First-principles data

| Crystal | Symmetry | Case | measured | Method | Remark | Result |
|---|---|---|---|---|---|---|
| Nb3Se2Te4 | P3m1 | at 1 GPa | - | r2SCAN+rVV10 | - | lattice parameter a 3.583 angstrom; lattice parameter c 20.64 angstrom; theoretical density 6.852 g/cc; mean NN distance 2.728 angstrom; shortest Te nearest-neighbour distance 2.780 angstrom; distance from tellurium to the furthest atom in its first coordination sphere 2.783 angstrom |
| VWIrNi | Pmmm | - | - | r2SCAN+rVV10 | - | N(E) within ~0.2 eV of EF 0.531 states/eV per atom; avg. Fermi velocity vF 4.962 10⁵ m/s; direction-averaged Drude plasma frequency 5.685 eV; ρ0λ averaged over transport directions 9.005 10⁻¹⁶ Ω m² |
| cubic SrFeO3 | - | +1.5% (110) biaxial strain | unstrained SrFeO3 (cubic perovskite, Pm-3m): ordered moment = 2.7 μB (for Fe, 77 K, stoichiometric, helical order) | r2SCAN+rVV10 | - | N(E) within ~0.2 eV of EF 0.155 states/eV per atom; spin polarization ratio near the Fermi energy 26.38 %; maximum site-projected spin moment 3.404 μ_B |
| AlB4N5 | I-4 | - | - | PET-MAD-S 1.6 (machine-learned potential) | - | average volume per atom 6.7 A^3/atom |
| ordered Al0.5In0.5P0.25As0.25Sb0.5 | Fmm2 | ε = +2% along [100], all other strain components zero | - | DFT (PBEsol) | - | strain energy 3.400 meV per atom; σ (uniaxial, tension positive) 1.937 GPa |
| In | I4/mmm | uniaxially strained by -2% along [001] | unstrained In (I4/mmm): band gap = 0 eV (a metal, no gap) | HISS | - | calculated band gap 0.00 eV |
| Lu4N3 | I4/mmm | - | - | optB88-vdW | - | N(E) within ~0.2 eV of EF 0.283 states/eV per atom |
| Sn5Se6 | C2/m | - | - | r2SCAN meta-GGA | - | N(E) within ~0.4 eV of EF 0.381 states/eV per atom |
| InBSb2 | P-4m2 | - | - | HSE06 hybrid DFT | - | wavenumber of the lowest-lying optical phonon at the Brillouin zone centre (negative if imaginary) 28.62 cm-1 |
| NbV2Al3 | C2/m | - | - | PET-OMat-S (machine-learned potential) | - | formation enthalpy -0.24 eV/atom |
| La3Ga | I4/mmm | - | - | WC | - | N(E) within ~0.2 eV of EF 1.212 states/eV per atom; avg. Fermi velocity vF 4.024 10⁵ m/s |
| half-Heusler TaPtGa | - | - | - | DFT (PBEsol) | doubtful | direction-averaged hole mass mh (harmonic mean) 0.251 m_e |
| NaLiZrSe3 | C2/m | - | - | r2SCAN meta-GGA | - | average volume per atom 22.5 A^3/atom |
| K5H4Br | Immm | - | - | PBEsol+D3 | without LO-TO splitting | highest-frequency Γ mode without LO–TO splitting 722 cm-1 |
| B5P2As2Sb | Imm2 | - | - | PET-OMAD-S (machine-learned potential) | - | average volume per atom 13.5 A^3/atom |
| ordered InTe0.25Se0.25S0.5 | Cm | - | - | PBEsol+D3(BJ) | - | direction-averaged hole mass mh (harmonic mean) 0.159 m_e |
| Ba2TiOS3 | Immm | - | - | HSE06 hybrid DFT | - | formation enthalpy -2.26 eV/atom |
| PtNiGe2Si2 | R-3m | uniaxially strained by -1.2% along [0001] | - | HISS | - | average volume per atom 15.3 A^3/atom |
| full-Heusler NbRu2Ga | - | - | - | DFT (PBEsol) | - | formation enthalpy -0.50 eV/atom |
| CsScS2 | P63/mmc | at 3 GPa | - | r2SCAN meta-GGA | - | wavenumber of the lowest-lying optical phonon at the Brillouin zone centre (negative if imaginary) 54.16 cm-1; average high-frequency dielectric constant 5.488; mean long-wavelength refractive index 2.343; optical birefringence (extraordinary minus ordinary) -0.186 |
| CaPdF6 | Fm-3m | - | - | HSE12s | - | calculated direct band gap 5.202 eV; polycrystalline shear modulus in the Voigt-Reuss-Hill approximation 24.18 GPa; Young's modulus (Voigt–Reuss–Hill average) 64.19 GPa; elastic tensor component C11 156.9 GPa; elastic tensor component C12 14.46 GPa; elastic tensor component C44 9.31 GPa |
| Ca3SeC3 | Cmmm | +1.5% uniaxial strain along [010] | - | DFT (PBEsol) | - | average volume per atom 20.8 A^3/atom |
| argutite (GeO2) | - | +3.6% shear, axes [001] and [100] | unstrained GeO2 (P42/mnm): electronic permittivity = 4.4 (along c); unstrained GeO2 (tetragonal, rutile, P42/mnm): refractive index = 2.05 | r2SCAN meta-GGA | - | wavenumber of the lowest-lying optical phonon at the Brillouin zone centre (negative if imaginary) 165.6 cm-1; average high-frequency dielectric constant 4.013; mean long-wavelength refractive index 2.003 |
| ordered CuSn0.5Si0.5O3 | Pmm2 | - | - | N12 | not the ground state | net magnetization 0.20 μ_B/atom |
| ordered Ba1.5Sr0.5SiS4 | C2 | - | - | r2SCAN meta-GGA | - | me* 0.95 m_e |
| ordered HfSe1.5Te0.5 | P3m1 | - | - | SOGGA | - | calculated band gap 0.00 eV |
| LiSbS2 | Pnma | - | - | HSE06+D3(BJ) | - | calculated band gap 2.44 eV |
| AgSiAs | R3m | - | - | PET-OMat-S (machine-learned potential) | - | bulk elastic modulus 56 GPa |
| HfZrZnIn | I4/mmm | at 15 GPa | - | rMS-RPBEl | - | average volume per atom 17.6 A^3/atom |
| Sc2Hf2O7 | C2/m | - | - | DFT (PBEsol) | without LO-TO splitting | highest-frequency Γ mode without LO–TO splitting 914 cm-1 |
| La4Fe2Zn2BC | I4/mmm | - | - | MACE-MPA-0 (machine-learned potential) | - | formation enthalpy -0.16 eV/atom |
| WAlO4 | C2/m | +0.5% (010) biaxial strain | unstrained WAlO4 (C2/m): volume = 9.78 Å³/atom (diffraction) | r2SCAN meta-GGA | - | average volume per atom 10.0 A^3/atom |